HfTi₃O₈ (Cmmm, orthorhombic), uniaxial strain ∥ [100]: -1% by GGA-PBE -> computed smallest direct gap 2.043 eV
NaCl-type aluminum arsenide by GGA-PBE -> volume 18.7 Å³/atom [measured: AlAs (F-43m): volume 22.67 Å³/atom (diffraction)]
Ga₃AlAs₃Sb (Cm, monoclinic) by GGA-PBEsol -> hole mass (harmonic mean over directions) 0.082 m_e
silver(II) fluoride (P2₁/c, monoclinic) by PBE+D3(BJ) -> density of states within about 0.2 eV of the Fermi level 0.517 states/eV per atom
InGa₃AlSb₅ (Imm2, orthorhombic) by MACE-MPA-0 (machine-learned potential) -> shear modulus (Hill average) 23.77 GPa, Young's modulus (Hill average) 61.20 GPa, Poisson's ratio (Hill average) 0.287, Vickers hardness (empirical estimate) 3.590 GPa, longitudinal speed of sound in a polycrystal 3.934 km/s, transverse speed of sound in a polycrystal 2.150 km/s
InAlN2 (P3m1), at 6 GPa by GW (G0W0@PBE) -> computed band gap 1.88 eV [measured: Al0.5In0.5N (alloy, wurtzite, P63mc): optical gap 2.56 eV (film, sputtered on sapphire, degenerate n-type 10^20-10^21 cm-3, Burstein-Moss shifted)]
Al₅InN₆ (P31m, trigonal), -1.5% equibiaxial strain in (0001) by PET-OMAD-S (machine-learned potential) (remark: without LO-TO splitting) -> highest zone-center phonon 770 cm-1
cubic zirconium carbide by GGA-PBEsol (remark: without LO-TO splitting) -> highest zone-center phonon 442 cm-1 [measured: zone-centre TO phonon 13 THz (zone-centre optical mode, TO and LO not distinguished)]
Sn₂GeSi₂ (R3m, rhombohedral), -2% equibiaxial strain in (0001) by GFN1-xTB (tight binding) -> volume 26.0 Å³/atom
Sr2PbSnF8 (P4mm) by PBE+D3 -> computed smallest direct gap 3.440 eV
Hf₂Zr₂C₃N (R-3m, rhombohedral), +1.2% equibiaxial strain in (0001) by GGA-PBEsol -> strain normal to the (0001) plane -0.655 %
Ag₃Ga (Pm-3m, cubic) by r²SCAN -> lowest optical phonon at the zone centre (negative if imaginary) 84.70 cm⁻¹
WGePt (I4mm), on the lattice of WGeSi by PW91 -> computed band gap 0.00 eV
Hf₂ZrTiO₈ (Cm, monoclinic), -2% equibiaxial strain in (010) by SevenNet-0 (machine-learned potential) -> energy relative to the unstrained cell 11.19 meV/atom, mean in-plane stress, positive in tension -6.727 GPa
MgZn₂Se₃ (P3m1, trigonal) by r2SCAN+D3(BJ) (remark: doubtful: it includes the strain energy of another functional's geometry) -> formation energy -1.03 eV/atom
HfSeS, 2D sheet by GGA-PBEsol -> ionization potential 5.67 eV
thortveitite-type indium disilicate by revTPSS (remark: doubtful: it includes the strain energy of another functional's geometry) -> formation energy -2.28 eV/atom
ZrNb2MoN4 (P3m1) by WC -> density of states within about 0.2 eV of the Fermi level 0.323 states/eV per atom
SiO2 (Ima2), -1% biaxial strain in the (001) plane by GGA-PBEsol -> energy relative to the unstrained cell 1.529 meV/atom, mean in-plane stress, positive in tension -1.024 GPa
antifluorite lithium selenide (Fm-3m, cubic) by GGA-PBE -> volume 18.1 Å³/atom [measured: volume 18.05 Å³/atom (diffraction)]
Sc3HfIr8 (R3m) by r²SCAN -> volume 16.6 Å³/atom
NbSnSe2Te2, sheet, +1.2% biaxial strain in its plane by GGA-PBE (remark: doubtful) -> work function 4.97 eV
KRbSn₂I₆ (P4/mmm, tetragonal) by r²SCAN (remark: doubtful: it includes the strain energy of another functional's geometry) -> formation energy -1.08 eV/atom
Cd5ZnSSe5 (Pm) by PET-OMat-S (machine-learned potential) -> volume 28.1 Å³/atom
Ge₃Si₃N₈ (C2, monoclinic), uniaxial strain ∥ [001]: -1.5% by PBE+D3(BJ) -> computed smallest direct gap 2.943 eV
CsTlClF2 (Imm2) by PET-MAD-S 1.6 (machine-learned potential) -> formation energy -2.16 eV/atom
Na2LiF3 (P-3m1), +1% biaxial strain in the (0001) plane by RPBE -> energy relative to the unstrained cell 0.632 meV/atom, mean in-plane stress, positive in tension 0.878 GPa
anatase-type SnO2 (I41/amd) by GGA-PBE -> electron effective mass 0.22 m_e [measured: SnO2 (rutile, P42/mnm): electron mass 0.24 m_e]
Pb2HfTiO6 (P4mm) by PBEsol+U (remark: doubtful) -> electron effective mass 0.89 m_e
germanium diselenide (P-3m1, trigonal) by rev-vdW-DF2 -> density of states within about 0.2 eV of the Fermi level 0.316 states/eV per atom, mean Fermi velocity 3.309 10⁵ m/s
Na₉Ga₄ (Cmcm, orthorhombic), +3% equibiaxial strain in (001) by MACE-MPA-0 (machine-learned potential) -> energy relative to the unstrained cell 5.540 meV/atom, mean in-plane stress, positive in tension 1.020 GPa
CoWP (Pnma, orthorhombic), shear strain of +5.4% between the [001] and [100] directions by GGA-PBE (remark: doubtful: the average over energy may be far from the value at the Fermi level itself, and can even change the other way) -> density of states within about 0.4 eV of the Fermi level 0.615 states/eV per atom